formula, space group, system, theory, calculated band gap [eV], expt.
NaTaCl6, "P4_2/m, No. 84", -, HSE06, 3.95, -
ZrVGe, "I4/mmm, No. 139", -, PBE, 0.00, -
RbCuHfS3, Cmcm, -, HSE06, 1.63, "band gap = 1.7 eV (powder, diffuse reflectance)"
CsSnSbSe3, R3m, -, HSE06, 1.33, -
Lu4Hf3O12, P-1, -, r²SCANh, 5.97, -
LuTiTaB6, P-6m2, -, r2SCAN, 0.00, -
LiAgF4, "C2/m, No. 12", -, HSE06, 3.30, -
α-Fe2O3, "R-3c, No. 167", -, HSE06+D3, 3.42, "band gap = 2.2 eV (hematite, direct)"
LiFeSe2, R3m, -, HSE06, 1.53, -
Fe(OH)3·H2O, "Pc, No. 7", -, r²SCAN+U+rVV10, 3.03, -
AgSrLuTe3, "Cmcm, No. 63", -, HSE06, 1.44, -
rhombohedral perovskite CsGeBr3, -, -, r2SCAN, 1.57, -
Zn2HfS4, "P-3m1, No. 164", -, HSE06, 1.97, -
Ag2BrCl3, R-3m, -, HSE06, 1.77, -
ordered Mg0.5Zn0.5S, "Pna2_1, No. 33", -, HSE06, 3.96, -
Mn5AlTe8, "P3m1, No. 156", -, HSE06, 0.42, -
Ag2HgS2, "Pnnm, No. 58", -, r²SCAN+D4, 0.87, -
IrPS, "P2_13, No. 198", start: r²SCAN, GW (G0W0@r²SCAN), 2.48, -
CaO2, "C2/c, No. 15", start: r²SCAN, GW (G0W0@r²SCAN), 6.37, -
CaSnTeO6, "P312, No. 149", -, r2SCAN, 3.45, -
CuBS2, "P-4m2, No. 115", -, r²SCANh, 1.56, "CuBS2 (I-42d): band gap = 3.61 eV (powder, UV-Vis diffuse reflectance)"
NaSbTeSe, "Pm, No. 6", -, HSE06+D3, 0.29, -
OsP4, C2/c, -, HSE06, 1.28, "OsP4 (r, CdP4 type, P21/c): band gap = 0.4 eV (powder, 300 to 500 K, thermal gap, twice the resistivity activation energy, resistivity vs temperature)"
Li3AgO2, "Ibam, No. 72", -, r²SCANh, 2.68, -
RbAl(SeO4)2, "P-3m1, No. 164", -, HSE06, 5.23, -
Pb3WO6, Pc, -, r2SCAN, 2.77, -
La2MgGa2, "P4/mbm, No. 127", -, r2SCAN, 0.00, -
LaYNb2O8, "I-4, No. 82", -, HSE06, 5.57, -
MnPO4·6H2O, "P1, No. 1", -, r²SCAN+U+rVV10, 1.12, -
Ba4Cu3SnO9, Pm-3n, -, HSE06, 2.32, -
CaRh3B2, P6/mmm, -, r2SCAN, 0.00, -
FeZrO3F2, C2/c, -, r2SCAN, 1.31, -